Computed values

La₂AlCrO₆ (space group P2₁/c, #14); hybrid DFT (HSE06); calculated E_g (direct): 4.71 eV
InGa3N4 (space group Cm); hybrid DFT (HSE06); calculated E_g (direct): 2.18 eV; calculated band gap including spin-orbit coupling: 2.18 eV; vs observed: InGa3N4 (alloy, P63mc): band gap 2.55 eV (film, 105 nm, 295 K, optical transmission)
Sc₃InS₆ (space group R3, #146); r²SCANh; calculated E_g (direct): 2.82 eV; calculated band gap including spin-orbit coupling: 2.38 eV; volumetric mass density: 3.43 g/cc; energy relative to the most stable decomposition products: 44 meV atom⁻¹
BiAlSe₃ (space group Ama2, #40); HSE06+D3; calculated E_g (direct): 2.28 eV; calculated band gap including spin-orbit coupling: 1.58 eV; volumetric mass density: 5.72 g/cc; energy relative to the most stable decomposition products: 61 meV atom⁻¹